Computed values

Task: estimate the LAK result for PdPt6Ti [P4/mmm] (+2% biaxial strain in the (001) plane, other dimensions held).
Answer: electronic DOS in a window of about ±0.2 eV centered on the Fermi energy 0.890 states/eV per atom

Task: estimate the PET-MAD-S 1.6 (machine-learned potential) result for AlTlBi2 [I-42d].
Answer: E_f 0.1 eV atom⁻¹

Task: estimate the evGW0@r²SCAN result for NiBa3O4 [I4/mmm] (on the lattice of Ba3PtO4).
Answer: calculated minimum direct band gap 2.791 eV

Task: estimate the PBEsol result for PbMnAg2Se4 [I-42m] (remark: doubtful: it relaxed to a cell whose proportions differ from the given one's by over 8%).
Answer: net magnetic moment μ 0.4 Bohr magnetons per atom

Task: estimate the PET-OMAD-S (machine-learned potential) result for BiCdInBr5Cl [P1].
Answer: arithmetic mean of the Voigt and Reuss shear moduli 5.43 GPa, Hill Young's modulus E_H 14.73 GPa, highest zone-center phonon frequency of the computed cell 191.8 cm^-1, mixing enthalpy with respect to P312 InCdBiCl6 and P312 InCdBiBr6 0.457 meV atom⁻¹, Poisson's ratio (Voigt–Reuss–Hill average) 0.356 and polycrystalline longitudinal sound velocity 2.273 km s⁻¹

Q: What does r²SCAN give for CdHg3Zn2Se6 [Cm]?
A: The highest zone-center phonon frequency of the computed cell is 215.8 cm^-1 and the mixing enthalpy with respect to P3m1 Hg2ZnSe3 and P3m1 Cd2ZnSe3 is 1.611 meV atom⁻¹.

Task: estimate the r²SCAN+D3(BJ) result for MoSbBi [I4/mmm] (at 1 GPa).
Answer: wavenumber of the lowest-lying optical phonon at the Brillouin zone centre (negative if imaginary) 15.30 cm^-1

Task: estimate the PBEsol+DMFT result for niobium gallium carbide [R3m].
Answer: largest long-lived d-shell local moment in the paramagnetic state 0.074 μB, max. instantaneous d moment 1.693 μB and mass enhancement m*/m 1.077

Q: What does PBEsol give for Zr2HfBa3O9 [P-3m1] (+1.12% shear strain between [0001] and [11-20]) (remark: without LO-TO splitting)?
A: The highest phonon wavenumber at q = 0 (without LO–TO splitting) is 787 cm^-1.

Q: What does r²SCAN give for Ga2IrSc [Cmcm] (+1.5% uniaxial strain along [010])?
A: The distance from gallium to the furthest atom in its first coordination sphere is 3.245 Å and the mean strain normal to the load axis is -0.532 %.

Task: estimate the LDA result for SnCuSb [Pmn21].
Answer: electronic DOS in a window of about ±0.2 eV centered on the Fermi energy 0.413 states/eV per atom

Task: estimate the HSE06 result for Al2GaInP4 [I-4].
Answer: volume 22 Å3/atom

Q: What does rSCAN give for nickel diselenide [P-3m1]?
A: The calculated electronic band gap is 0.0 eV.

Task: estimate the PBEsol result for Nb3Au2 [I4/mmm] (at 3 GPa).
Answer: electronic DOS in a window of about ±0.2 eV centered on the Fermi energy 0.966 states/eV per atom

Task: estimate the PBEsol result for SnGe4 [R3m] (at 1.5 GPa) (remark: without LO-TO splitting).
Answer: highest phonon wavenumber at q = 0 (without LO–TO splitting) 281 cm^-1

Task: estimate the LDA result for AlB2-type YB2 [P6/mmm].
Answer: wavenumber of the lowest-lying optical phonon at the Brillouin zone centre (negative if imaginary) 360.7 cm^-1

Task: estimate the HSE06 result for CuAuSrSi2 [I-4m2] (+1.6% uniaxial strain along [001]) (remark: without LO-TO splitting).
Answer: highest phonon wavenumber at q = 0 (without LO–TO splitting) 362 cm^-1

Task: estimate the HISS result for Ir2Ni [P-3m1].
Answer: net magnetic moment μ 0.4 Bohr magnetons per atom

Measurements on CuScO2 (R-3m) find a volume of 12.75 Å³/atom (diffraction).
Task: estimate the PBEsol+U result for delafossite CuScO2 [R-3m].
Answer: volume 13 Å3/atom

Q: What does OFR2 give for MoTiW2Te8 [P-6m2] (remark: doubtful: it includes the strain energy of another functional's geometry)?
A: The E_f is -0.3 eV atom⁻¹.

Q: What does PBEsol give for AlZnCa [P-62m]?
A: The incompressibility is 54 GPa.

Q: What does HSEsol give for YMg3 [Pm-3m]?
A: The volume is 25 Å3/atom.

Q: What does HSE06+D3(BJ) give for ordered In1.5Al0.5Se3 [Cm]?
A: The calculated electronic band gap is 1.0 eV.

Q: What does PET-OMAD-S (machine-learned potential) give for hafnium germanate [I41/amd]?
A: The C44 is 89.64 GPa, the highest zone-center phonon frequency of the computed cell is 888.6 cm^-1, the Poisson's ratio (Voigt–Reuss–Hill average) is 0.316, the polycrystalline longitudinal sound velocity is 6.580 km s⁻¹, the transverse elastic wave velocity in the polycrystal is 3.416 km s⁻¹ and the Debye temperature Θ_D from the average sound velocity is 504.1 K.